crystal & symmetry & case & functional & remark & result & observed \\
\hline
ordered RuGe$_{0.5}$Si$_{0.5}$ & P2$_1$ & - & PBE & - & Voigt–Reuss–Hill shear modulus 90.10 GPa; VRH-averaged elastic modulus E 233.0 GPa & - \\
Ti$_2$ZrCN$_2$(110) & I4mm & 4.4 Å film & LDA & - & E$_{vac}$ − E$_F$ 3.15 eV & - \\
KWO$_3$ & Pm$\bar{3}$m & - & r2SCAN+rVV10 & - & electronic DOS in a window of about ±0.4 eV centered on the Fermi energy 0.197 states/eV per atom & - \\
TaAsP(010) & C2/m & 5.0 Å film & r2SCAN & - & mean nearest-neighbour distance 2.432 Å; slab thickness d between the centres of the outermost atoms 3.415 Å; smallest interatomic separation 2.195 Å & - \\
PbCaTiRuO$_6$ & I$\bar{4}$ & - & MACE-MPA-0 (machine-learned potential) & - & ΔH$_f$ -2.18 eV/atom & - \\
ordered Al$_{0.25}$Ga$_{0.75}$As & Pm$\bar{3}$m & Sn substitutional on Al (Sn$_{Al}$), 1 in 4 & PBEsol & - & electronic DOS in a window of about ±0.4 eV centered on the Fermi energy 0.464 states/eV per atom & - \\
LaAu2Si2 & I4/mmm & (100) surface, 6.6 Å film & SevenNet-0 (machine-learned potential) & - & surface energy 0.73 J/m² & - \\
WMoSi2 & P-3m1 & (10-10) surface, 8.1 Å film & PBEsol & - & electronic DOS in a window of about ±0.2 eV centered on the Fermi energy 0.656 states/eV per atom & - \\
MoPO5 & P4/n & neutral Mo vacancy, 28-atom cell, from the pure elements & PBEsol & - & formation enthalpy 9.73 eV & - \\
BiSbSeTe$_2$ & - & freestanding sheet & PBE & doubtful & VBM depth below vacuum 5.17 eV & - \\
NbW2MoS8 & P3m1 & neutral W vacancy (site 1 of 2), 36-atom cell, from the pure elements & rev-vdW-DF2 & doubtful: it includes the strain energy of another functional's geometry & formation enthalpy 5.86 eV & - \\
Ge3Si & P63mc & neutral Si-on-Ge antisite (next to 1 Ge and 3 Si), 32-atom cell, Ge-rich & LDA & - & formation enthalpy -0.09 eV & - \\
Pt$_2$Sn$_3$ & P6$_3$/mmc & - & PBE & - & electronic DOS in a window of about ±0.2 eV centered on the Fermi energy 0.324 states/eV per atom & - \\
Ge$_2$Sb$_4$SeTe$_7$ & P1 & neutral Se-on-Ge antisite defect (Se$_{Ge}$) (site 2 of 2), 28-atom cell & r2SCAN+rVV10 & - & mean radial displacement of the defect's first coordination shell (positive outward) 0.297 Å; largest host-atom relaxation distance 0.330 Å & - \\
In2GaAlAs2P2 & Pmm2 & - & PBE & - & avg. distance from P to its 4 NNs 2.502 Å & - \\
2H-tungsten disulfide & P6$_3$/mmc & freestanding sheet, 2 layers & PW91 & - & VBM depth below vacuum 5.40 eV & WS2 (R3m): ionisation energy 5.74 eV (film, 1 layer) \\